## ordered ZnS0.5Se0.5 in I-42d, under biaxial strain of -0.5% in the (110) plane
HSE06 results
computed E_g^dir: 2.766 eV
ΔE vs. the undeformed cell: 0.434 meV/atom
mean in-plane normal stress in the tension-positive convention: -0.650 GPa

## Mg2CdC3N6 in C2/m
PBEsol results
V/N: 11.5 A^3/atom

## Ta2V in P4/nmm
r2SCAN results
lowest zone-center optical phonon frequency (negative if imaginary): 53.44 cm^-1

## vanadium ditelluride in P-3m1
vdW-DF2 results
density of states within about 0.2 eV of the Fermi energy: 1.015 states/eV per atom
average Fermi velocity: 1.709 10⁵ m/s
spin polarization P close to the Fermi level: 77.38 %
maximum spin magnetic moment on a single atom: 1.423 μB

## TiTe2S in P2_1/m
r2SCAN+SOC results
density of states within about 0.4 eV of the Fermi energy: 0.260 states/eV per atom

## Sb2O5 in Fdd2, +2% biaxial strain in the (001) plane
PBEsol results
remark: without LO-TO splitting
ω_max(Γ): 832 cm^-1

## CaZrPbO5 in P-1, uniaxially strained by +1.2% along [100]
HSE06 results
computed E_g^dir: 3.105 eV

## CsBeAs in C2/m
HSE06 results
computed energy gap: 2.20 eV

## YCu4In in F-43m
r2SCAN results
longitudinal wave speed c_L in a polycrystal: 4.803 km s⁻¹
transverse sound velocity v_t of the polycrystalline aggregate: 2.619 km s⁻¹
θ_D^el: 349.1 K
lab value: Debye temperature 330 K (calorimetric, relaxation calorimetry)

## CaLaSi2 in Cmcm
LDA results
computed energy gap: 0.00 eV

## In3Al3PAs5 in P3m1
r2SCAN results
lowest zone-center optical phonon frequency (negative if imaginary): 34.50 cm^-1
isotropic average of the lattice thermal conductivity tensor at room temperature: 21.70 W/mK
in-plane (⊥ c) lattice thermal conductivity at room temperature: 25.84 W/mK
orientation-averaged phonon thermal conductivity at room temperature for isotopically pure material: 21.74 W/mK

## KCoTe2 in R3m
ωB97X results
computed energy gap: 4.59 eV

## InSbSe3 in Cmc2_1
rVV10 results
V/N: 27.9 A^3/atom

## ordered ZnS0.2Se0.8 in I-4
PET-OMat-S (machine-learned potential) results
E_f: -0.73 eV/atom

## ScRh3 in P6_3/mmc
MACE-MPA-0 (machine-learned potential) results
E_f: -0.59 eV/atom
lab value: ScRh3 (Pm-3m): formation enthalpy -206.8 kJ/mol (powder, direct synthesis calorimetry)

## PdIn3 in Cmcm
PBEsol results
density of states within about 0.2 eV of the Fermi energy: 0.351 states/eV per atom